Formula  Space group  System  Theory  Remark  Result  lab value
AlHO2  -  sheet  DFT (PBE)  -  EA 2.23 eV  -
Al3B5N8  Cm  +2% uniaxial strain along [100], other dimensions held  PET-OMat-S (machine-learned potential)  -  ΔE vs. the undeformed cell 4.907 meV per atom; longitudinal stress in uniaxial tension (+) or compression (−) 10.16 GPa  -
Zr2AlBiTe2  P-4m2  -  MACE-MPA-0 (machine-learned potential)  -  C44 55.32 GPa; VRH Poisson's ratio 0.239; longitudinal sound velocity vl (polycrystalline) 4.327 km/s; shear sound speed (polycrystalline) 2.533 km/s; Debye temperature from elastic constants 290.3 K  -
Pb2HfTiO6  P4mm  -  DFT (PBE)  without LO-TO splitting  top zone-centre optical mode 747 cm⁻¹  -
ordered Ga0.5Al0.5Sb  P-4m2  -2% biaxial strain in the (001) plane  HSE06@PBE  -  calculated energy gap 0.87 eV  -
BaSrZr2O6  Amm2  +2.4% biaxial strain in the (100) plane  DFT (PBE)  -  d_max from O to its first coordination shell 2.235 Å; lattice strain perpendicular to the (100) planes -1.308 %  -
Zr2Fe3Ge  P63/mmc  -3.6% biaxial strain in the (0001) plane  DFT-LDA  -  lattice strain perpendicular to the (0001) planes 3.259 %  -
PbSiGe2  P-4m2  on the lattice of SnSiGe2  r2SCAN+rVV10  doubtful  N(E) within ~0.2 eV of EF 0.047 states/eV per atom  -
SrWO2Se  P4/mmm  -  DFT-LDA  -  lowest Γ-point phonon frequency excluding acoustic modes (imaginary reported as negative) -126.3 cm⁻¹  -
β-GaAlO3  C2/m  +3.6% biaxial strain in the (010) plane, other dimensions held  MACE-MPA-0+D3(BJ) (machine-learned potential)  -  ΔE vs. the undeformed cell 32.00 meV per atom; avg. in-plane stress (+ = tension) 12.87 GPa  -
GeTeSe4  Cmmm  -  DFT (PBEsol)  -  E_f 0.14 eV/atom  -
FeSnS3  R3m  -  vdW-DF-C09  not the ground state  magnetic moment per atom 0.27 μB per atom  -
GaAlPSb  P3m1  +1% biaxial strain in the (0001) plane  DFT (PBEsol)  -  lattice parameter a 4.123 Å; c-axis length 6.736 Å; D_calc 4.177 g/cm^3; nearest-neighbor distance averaged over all atoms 2.455 Å; min. P–1NN distance 2.374 Å; d_max from P to its first coordination shell 2.478 Å  -
brookite TiO2  -  +0.8% biaxial strain in the (010) plane  GFN1-xTB (tight binding)  doubtful  electron effective mass 2.85 mₑ  unstrained TiO2 (anatase, I41/amd): electron mass = 1 m_e (single crystal)
ZrTiMo4N6  P-3m1  +0.75% biaxial strain in the (0001) plane  PET-OMAD-S (machine-learned potential)  -  V/N 10.2 Å³/atom  -
hexagonal-diamond Ge  P63/mmc  +3.6% biaxial strain in the (0001) plane  Tersoff (force field)  -  ΔE vs. the undeformed cell 31.20 meV per atom; avg. in-plane stress (+ = tension) 5.753 GPa  -
Chevrel phase Mo6CaS8  -  +1.6% uniaxial strain along [0001], other dimensions held  revPBE  doubtful  N(E) within ~0.4 eV of EF 0.463 states/eV per atom  -
Pb3HfTi2O9  Pm  -  r2SCAN meta-GGA  doubtful  electron effective mass 1.15 mₑ  -
inverse perovskite Ti3AlN  -  -3% uniaxial strain along [110]  MACE-MPA-0+D3(BJ) (machine-learned potential)  -  lowest Γ-point phonon frequency excluding acoustic modes (imaginary reported as negative) 203.2 cm⁻¹  -
LiAs  P4/mmm  -  DFT-LDA  -  V/N 15.3 Å³/atom  LiAs (P21/c): volume = 18.01 Å³/atom (diffraction)
K2AgCl3  P-3m1  -  DFT (PBEsol)  -  lowest Γ-point phonon frequency excluding acoustic modes (imaginary reported as negative) 55.74 cm⁻¹; average electronic part of the relative permittivity 3.032; long-wavelength refractive index n∞ averaged over polarisation directions 1.741; birefringence n∥ − n⊥ relative to the optic axis -0.089  -
Ta2Nb2V3N7  C2/m  +2.4% biaxial strain in the (001) plane  DFT (PBEsol)  -  N(E) within ~0.4 eV of EF 0.612 states/eV per atom; ΔE vs. the undeformed cell 12.33 meV per atom; avg. in-plane stress (+ = tension) 8.021 GPa  -
Mg4S2SeTe  R3m  -  PET-OMAD-S (machine-learned potential)  -  bulk elastic modulus 47 GPa  -
Zn4GeSiO8  I-4  -  MACE-MPA-0+D3(BJ) (machine-learned potential)  -  arithmetic mean of the Voigt and Reuss shear moduli 38.37 GPa; Hill-averaged Young's modulus 104.4 GPa; C11 148.2 GPa; C12 107.8 GPa; C13 111.5 GPa; C33 168.7 GPa  -